Simulation summary

PBEsol+D3(BJ) predicts that ordered Mg0.5Zn0.5O [C2/c] has a calculated band-gap energy of 2.3 eV. When Mg0.5Zn0.5O (alloy, P63mc) is measured, the band gap is 4.5 eV (film). r2SCAN+SOC gives GeHg2Te4 [I-4] (remark: doubtful: the gap is so narrow that the bands may be inverted) a direction-averaged hole mass m_h (harmonic mean) of 0.071 m₀. When it is measured, the hole mass is 0.21 m_e (polycrystal, 323 K, density-of-states mass from Seebeck and Hall data). PBEsol gives CuGaGe [F-43m] an elastic stiffness constant C44 of 30.69 GPa, a directionally averaged bare plasma frequency of 8.169 eV, a ρ_0λ averaged over transport directions of 8.637 10⁻¹⁶ Ω m², a VRH Poisson's ratio of 0.375, a longitudinal wave speed c_L in a polycrystal of 4.266 km/s and a polycrystalline transverse sound velocity of 1.908 km/s. r2SCAN gives LuSeF [P4/nmm] a static dielectric constant of 18. HSE06 predicts that Al5CuO8 [F-43m] has a calculated band-gap energy of 2.8 eV. HSE06 gives Bi3CdN [Pm-3m] an electronic DOS in a window of about ±0.2 eV centered on the Fermi energy of 0.538 states/eV per atom. PBEsol predicts that AlBS4Zn [I-4] has a static dielectric constant of 8. PET-MAD-S 1.6 (machine-learned potential) gives Ge2La [I4_1/amd] (in the LaSi2 lattice) a lowest ω_opt(Γ) (< 0 if imaginary) of 26.27 cm⁻¹.